First-principles data

- ordered Hf0.5Zr0.5Pt in P4mm: PET-OMat-S (machine-learned potential) bulk modulus B 138 GPa
- TiTaNb in I4mm: PET-OMAD-S (machine-learned potential) elastic stiffness c44 9.09 GPa, isotropic Poisson ratio (VRH) 0.445, isotropic aggregate V_P 3.859 km s⁻¹, polycrystalline transverse sound velocity 1.211 km s⁻¹, Debye characteristic temperature from elastic data 159.2 K; vs expt.: TiTaNb (alloy, Im-3m): Debye temperature 222 K (calorimetric, T³ term of normal-state heat capacity)